Computed values

Formula; Symmetry; Case; Theory; Mean atomic volume [Å³/atom]; observed
Ag2PbGeO4; P-3m1; P = 4 GPa; MACE-MPA-0 (machine-learned potential); 14.9; -
cubic strontium titanate; -; P = 5 GPa; LDA; 11.2; SrTiO3 (Pm-3m) at ambient pressure: volume 11.91 Å³/atom (diffraction)